Simulation summary

1. Ga2Co2LaB (space group P4/mmm): r²SCAN-L magnetic moment per atom 0.3 μB/atom
2. GaAlAsSb (space group R3m): HSE12s calculated E_gap 0.2 eV
3. BaSrCa2O2Te2 (space group P3m1): HSE V/N 30 Å³/atom
4. Ir4As4TeSe3 (space group R3): GGA-PBEsol calculated E_gap 1.0 eV
5. TiMo2Si3 (space group Amm2): GGA-PBEsol (remark: without LO-TO splitting) maximum zone-center phonon frequency (no LO-TO splitting) 396 cm-1
6. AgPtY2 (space group Amm2): HSE lowest zone-center optical phonon frequency (negative if imaginary) 76.34 cm-1
7. NbSrO2 (space group C2/m), on the lattice of SrVO2: PBEsol+DMFT largest long-lived d-shell local moment in the paramagnetic state 0.553 Bohr magnetons, max. instantaneous d moment 1.735 Bohr magnetons, mass enhancement m*/m 1.576
8. Zn2Ag4CaSr5 (space group C2/m), at 4 GPa: SevenNet-0 (machine-learned potential) lowest zone-center optical phonon frequency (negative if imaginary) 28.55 cm-1
9. RhY (space group P63/mmc): r²SCAN lowest zone-center optical phonon frequency (negative if imaginary) 115.7 cm-1, phonon-limited in-plane resistivity ρab at 300 K 22.48 μΩ-cm, c-axis electron-phonon resistivity at 300 K 18.62 μΩ-cm, dimensionless electron–phonon coupling λel-ph 0.235, electronic mean free path ℓ at 300 K 10.18 nm
10. VWSe2Te2 (space group P3m1): MS-PBEl average DOS within approximately ±0.2 eV of the Fermi level 0.138 states/eV per atom, spin polarization ratio near the Fermi energy -21.57 %, maximum site-projected spin moment 1.047 Bohr magnetons
11. Zn2AsBr (space group P-4m2): r²SCAN V/N 25 Å³/atom
12. Sr2AlNbO6 (space group Fm-3m): PET-OMAD-S (machine-learned potential) V/N 12 Å³/atom
13. ZnMnSe2 (space group R-3m): DFT-LDA (remark: not the ground state) V/N 18 Å³/atom
14. Al2ZnPdSr (space group I4mm): PET-OMat-S (machine-learned potential) Voigt–Reuss–Hill shear modulus 24.78 GPa, E_VRH 65.14 GPa, stiffness matrix element C11 81.40 GPa, stiffness matrix element C12 40.17 GPa, stiffness matrix element C13 49.69 GPa, stiffness matrix element C33 87.59 GPa
15. Ca2Y2AgAuTe6 (space group Amm2): PET-MAD-S 1.6 (machine-learned potential) V/N 29 Å³/atom
16. CaO2 (calcium dioxide) (space group Cmcm), -3% biaxial strain in the (001) plane: HSE calculated E_gap 4.6 eV
17. P2O3 (phosphorus(III) oxide) (space group R3m): HSE06+D3 (remark: doubtful: two programs disagree under rev-vdW-DF2) lattice parameter c 12.38 angstrom
18. Al3PdY3Si2 (space group P-62m): MS-PBEl calculated E_gap 0.0 eV
19. Cu2SrO2 (space group I41/amd): B3PW91 calculated minimum vertical band gap 3.539 eV; vs expt.: band gap = 3.2 eV (p-type)
20. rock salt titanium(IV) carbide (space group Fm-3m), +1.5% uniaxial strain along [001], other dimensions held: PET-MAD-S 1.6 (machine-learned potential) lowest zone-center optical phonon frequency (negative if imaginary) 426.3 cm-1
21. NiPtFe (space group I4mm): r²SCAN stiffness matrix element C12 129.7 GPa, stiffness matrix element C13 190.9 GPa, stiffness matrix element C33 266.5 GPa, stiffness matrix element C44 110.9 GPa, maximum site-projected spin moment 3.213 Bohr magnetons, ν_VRH 0.343
22. Sn6AuNi5 (space group R-3): r²SCAN (remark: without LO-TO splitting) maximum zone-center phonon frequency (no LO-TO splitting) 253 cm-1
23. Al3Ga4PAs6 (space group R3m), +3% uniaxial strain along [0001], other dimensions held: HSE calculated minimum vertical band gap 1.530 eV, strain energy per atom 9.467 meV/atom, longitudinal stress in uniaxial tension (+) or compression (−) 4.380 GPa
24. In4Rb (space group I4/mmm): HSE lowest zone-center optical phonon frequency (negative if imaginary) 41.55 cm-1
25. AuSbSn (space group F-43m): GGA-PBEsol V/N 25 Å³/atom
26. NbBiBa2O6 (space group R-3), +2% biaxial strain in the (0001) plane, other dimensions held: HISS calculated E_gap 3.8 eV; vs expt.: NbBiBa2O6 (double perovskite, R-3): band gap = 2.8 eV (film, 300 K, UV-vis-NIR absorption)
27. Ca2Rh3As (space group R-3m), -0.5% biaxial strain in the (0001) plane: GGA-PBEsol average DOS within approximately ±0.2 eV of the Fermi level 0.522 states/eV per atom, strain energy per atom 0.592 meV/atom, mean in-plane stress σ∥ (positive = tensile) -1.169 GPa
28. RuAuZn2 (space group P4/mmm): GGA-PBEsol elastic Debye temperature θD 333.9 K
29. PtRh2Ru (space group I-4m2): WC average DOS within approximately ±0.2 eV of the Fermi level 1.199 states/eV per atom, mean Fermi velocity ⟨vF⟩ 4.430 10⁵ m/s
30. Y2RuNi (space group P4/mmm): GGA-PBEsol electrical resistivity at 300 K 11 μΩ-cm
31. SiCl4 (silicon(IV) chloride) (space group C2/c), at 3 GPa: HSE06+D3(BJ) calculated E_gap 7.2 eV
32. SnPbGe3Si3 (space group Pm): DFT-LDA V/N 24 Å³/atom